r²SCAN predicts that Nb substituting for Mo (12-fold site) in Mo3B2 (P4/mbm) (1 in 18) has a lattice constant a of 6.025 Å, a lattice constant c of 3.149 Å, a mean distance from the doped site to its 12 nearest neighbours of 2.642 Å and a change in volume per atom of 0.627 %.
r²SCAN gives As incorporated on the Se sublattice (AsSe) (site 3 of 3) in a sheet of Pt3 S2 Se3 Te1 (1/9 substitution) a lattice constant a of 3.703 Å, a lattice constant b of 19.27 Å, a height between the outermost atoms of 2.841 Å, a mean distance from the doped site to its 3 nearest neighbours of 2.460 Å and a change in area per atom of 0.825 %.
r2SCAN+D3(BJ) predicts that Rh incorporated on the Ti sublattice (RhTi) in 1T-titanium(IV) sulfide (1/9 substitution) has a lattice constant a of 3.378 Å, a lattice constant c of 5.676 Å, a mean distance from the doped site to its 6 nearest neighbours of 2.407 Å and a change in volume per atom of -1.846 %.
PBEsol gives Cu incorporated on the Ag sublattice (CuAg) (site 1 of 3) in Ag4 Al1 Ba2 Ga3 (C222) (1/12 substitution) a lattice constant a of 6.352 Å, a lattice constant b of 6.513 Å, a lattice constant c of 10.79 Å, a mean distance from the doped site to its 4 nearest neighbours of 2.481 Å and a change in volume per atom of -1.069 %.
r²SCAN gives Ni incorporated on the Pd sublattice (NiPd) (4-fold site) in dipalladium silicide (P31m) (1/18 substitution) a lattice constant a of 6.424 Å, a lattice constant c of 3.504 Å, a mean distance from the doped site to its 4 nearest neighbours of 2.330 Å and a change in volume per atom of -1.196 %.
r²SCAN gives vanadium incorporated on the Ti sublattice (site 2 of 2) in Ca3 La1 O12 Ti4 (Pm) (1/8 substitution) a lattice constant a of 5.425 Å, a lattice constant b of 7.697 Å, a lattice constant c of 5.478 Å, a mean distance from the doped site to its 6 nearest neighbours of 1.999 Å and a change in volume per atom of -0.253 %.
r²SCAN gives InAlPSb (Pmc21) a lattice constant a of 4.194 Å, a lattice constant b of 7.368 Å and a lattice constant c of 7.028 Å.
r²SCAN predicts that GaAl4N2As3 (R3m) has a lattice constant a of 3.671 Å, a lattice constant c of 45.35 Å, a density of 4.050 g/cm³, a mean distance to the nearest neighbour of 2.140 Å and a shortest distance between two atoms of 1.858 Å.
HSE06 gives dicesium cerium hexachloride (P-3m1) a lattice constant a of 7.610 Å, a lattice constant c of 6.216 Å, a density of 3.295 g/cm³, a mean distance to the nearest neighbour of 2.876 Å and a shortest distance between two atoms of 2.609 Å. In experiments on it, a = 7.476, c = 6.039 Å (diffraction).
r²SCAN gives Co incorporated on the Cu sublattice (CoCu) in Ba1 Bi1 Cu1 Se3 (P-1) (1/6 substitution) a lattice constant a of 4.213 Å, a lattice constant b of 9.027 Å, a lattice constant c of 9.227 Å, a mean distance from the doped site to its 6 nearest neighbours of 2.617 Å and a change in volume per atom of 0.140 %.
r²SCAN gives Pb incorporated on the Ag sublattice (PbAg) (4-fold site) in Ag6 O8 S1 Si1 (I41/amd) (1/12 substitution) a lattice constant a of 6.948 Å, a lattice constant c of 18.41 Å, a mean distance from the doped site to its 4 nearest neighbours of 2.469 Å and a change in volume per atom of 2.411 %.
r²SCAN gives Ag incorporated on the Mg sublattice (AgMg) in Mg2 Pt9 Y1 (P4/mmm) (1/4 substitution) a lattice constant a of 4.006 Å, a lattice constant c of 11.93 Å, a mean distance from the doped site to its 12 nearest neighbours of 2.814 Å and a change in volume per atom of 0.644 %.
r²SCAN predicts that Au incorporated on the Zn sublattice (AuZn) in Al2 Ca1 Pt1 Zn1 (I4mm) (1/9 substitution) has a lattice constant a of 4.164 Å, a lattice constant c of 11.03 Å, a mean distance from the doped site to its 5 nearest neighbours of 2.621 Å and a change in volume per atom of 0.248 %.
PBEsol predicts that Pb2 Se1 Sn2 Te3 (Cm) has a lattice constant a of 7.694 Å, a lattice constant b of 4.440 Å, a lattice constant c of 14.73 Å, a density of 7.464 g/cm³, a mean distance to the nearest neighbour of 3.105 Å and a mean distance from Pb to its 6 nearest neighbours of 3.174 Å.
PBEsol predicts that Al1 Ga1 In2 Te4 (I-42m) has a lattice constant a of 8.292 Å and a lattice constant c of 6.676 Å.
r²SCAN predicts that Se incorporated on the Ge sublattice (SeGe) in chalcopyrite cadmium germanium diarsenide (I-42d) (12.5% Se doping) has a lattice constant a of 6.005 Å, a lattice constant c of 11.42 Å, a mean distance from the doped site to its 4 nearest neighbours of 2.631 Å and a change in volume per atom of 1.744 %.
r²SCAN predicts that Al substituting for Ge (9-fold site) in Pd3Ni4Ge4 (Imm2) (1 in 12) has a lattice constant a of 3.840 Å, a lattice constant b of 10.69 Å, a lattice constant c of 7.171 Å, a mean distance from the doped site to its 9 nearest neighbours of 2.535 Å and a change in volume per atom of -0.346 %.
r²SCAN gives C5 O1 Ti6 (C2/m) a lattice constant a of 5.291 Å, a lattice constant b of 9.159 Å, a lattice constant c of 5.287 Å, a density of 4.997 g/cm³, a mean distance to the nearest neighbour of 2.124 Å and a β of the conventional cell of 109.6 °.
PBEsol gives F2 Fe2 O1 S2 Sr2 (I4/mmm) a lattice constant a of 3.916 Å and a lattice constant c of 17.85 Å. As measured, it has a = 4.036, c = 17.991 Å (tetragonal layered oxychalcogenide, 300 K, neutron powder diffraction).
r²SCAN gives ScRuPtSn (I-4m2) a lattice constant a of 4.316 Å and a lattice constant c of 7.196 Å.
r²SCAN predicts that Cd incorporated on the La sublattice (CdLa) in delafossite LaCuO2 (R-3m) (1/8 substitution) has a lattice constant a of 3.814 Å, a lattice constant c of 16.95 Å, a mean distance from the doped site to its 6 nearest neighbours of 2.404 Å and a change in volume per atom of -1.653 %.
HSE06+D3 predicts that Ge1 S5 Se5 Sn4 (Cm) has a lattice constant a of 31.89 Å, a lattice constant b of 3.684 Å, a lattice constant c of 6.199 Å, a density of 5.027 g/cm³, a mean distance to the nearest neighbour of 2.560 Å and a β of the conventional cell of 90.40 °.
r²SCAN predicts that Au1 Ga2 Pt1 (Pmc21) has a lattice constant a of 3.555 Å, a lattice constant b of 6.423 Å, a lattice constant c of 5.858 Å, a density of 13.20 g/cm³, a mean distance to the nearest neighbour of 2.536 Å and a mean distance from Au to its 10 nearest neighbours of 2.815 Å.
r²SCAN predicts that S incorporated on the Cl sublattice (SCl) in Br2 Cl4 Ge1 Rb2 (I4/mmm) (1/16 substitution) has a lattice constant a of 7.403 Å, a lattice constant c of 9.935 Å, a mean distance from the doped site to its nearest neighbour of 2.265 Å and a change in volume per atom of 2.708 %.
HSE06+D3 predicts that Ge1 Se10 Sn4 (C2/m) has a lattice constant a of 14.29 Å, a lattice constant b of 3.769 Å, a lattice constant c of 14.47 Å, a density of 5.700 g/cm³, a mean distance to the nearest neighbour of 2.645 Å and a β of the conventional cell of 91.58 °.
r²SCAN predicts that Co2 Si2 Y1 (I4/mmm) has a lattice constant a of 3.853 Å, a lattice constant c of 9.718 Å, a density of 6.052 g/cm³, a mean distance to the nearest neighbour of 2.404 Å and a shortest distance between two atoms of 2.254 Å. In the lab, Co2 Si2 Y1 (I4/mmm) shows a = 3.888, c = 9.734 Å (powder, X-ray diffraction).
r²SCAN gives Ag1 As1 Cs2 (Cmcm) a lattice constant a of 11.18 Å, a lattice constant b of 8.185 Å and a lattice constant c of 6.467 Å.
r²SCAN predicts that YZnGa (P63mc) has a lattice constant a of 4.380 Å and a lattice constant c of 7.204 Å.
PBEsol predicts that Cd substituting for Cu (site 2 of 5) in Co3Ag4Cu5 (P3m1) (5% Cd) has a lattice constant a of 2.659 Å, a lattice constant c of 25.90 Å, a mean distance from the doped site to its 12 nearest neighbours of 2.693 Å and a change in volume per atom of 1.177 %.
r²SCAN gives zinc-blende MgSe (F-43m) a lattice constant a of 5.947 Å.
r²SCAN gives Au2Zn2In (I4/mmm) a lattice constant a of 3.734 Å and a lattice constant c of 13.17 Å.
PBEsol gives Ge incorporated on the Si sublattice (GeSi) (site 3 of 3) in Fe8 Mn3 Si5 (Pm-3m) (20% Ge doping) a lattice constant a of 5.531 Å, a mean distance from the doped site to its 8 nearest neighbours of 2.414 Å and a change in volume per atom of 1.384 %.